First-principles data

r²SCAN run on LaRh6As4 (P-6m2) finished: interband ε2 (3 eV) = 15, interband ε2 (5 eV) = 9.5
r²SCAN run on Sc3Ni2Ge4 (C2/m) finished: resistivity times mean free path along worst axis = 49.5 ×10⁻¹⁶ Ω m²
r²SCAN run on Pd5SbAs (P4/mmm) finished: elastic constant (C11) = 199 GPa, elastic constant (C12) = 132 GPa, elastic constant (C13) = 134 GPa, elastic constant (C33) = 199 GPa, elastic constant (C44) = 44.1 GPa, elastic constant (C66) = 6.8 GPa
r²SCAN run on CeRu2Ge2 (I4/mmm) finished: calculated band gap = 0.0 eV; vs experiment: band gap 0 eV (a metal, no gap)
r²SCAN run on Eu(TeO3)Cl (Pnma) finished: electrons per atom (filled shells, Eu 5d) = 1.2, band centre from the valence band top (filled shells, Eu 5d) = -2.61 eV, electrons per atom (filled shells, Eu 4f) = 6.2, band centre from the valence band top (filled shells, Eu 4f) = -0.97 eV, electrons per atom (filled shells, Te 5s) = 1.3, band centre from the valence band top (filled shells, Te 5s) = -7.80 eV
r2SCAN+rVV10 run on Rb3KW2S8 (P-3m1) finished: nearest neighbours (W–S) = 2.16 Å, nearest neighbours (K–S) = 2.98 Å, nearest neighbours (Rb–S) = 3.26 Å
r²SCAN run on BaPt(AsO4)2 (P-3) finished: gap slope with pressure = 25.3 meV/GPa, calculated gap slope with log volume = -1.42 eV, calculated least direct gap slope with log volume = -1.35 eV, hydrostatic bulk modulus = 56.1 GPa
r2SCAN+rVV10 run on Na2Sr2US6 (C2/m) finished: electron density of states mass = 32 m_e, effective density of conduction states at 300 K = 4.6e+21 per cm³, distance to the next conduction band = 0.29 eV, hole mass = 2.0 m_e, hole density of states mass = 4.2 m_e, effective density of valence states at 300 K = 2.2e+20 per cm³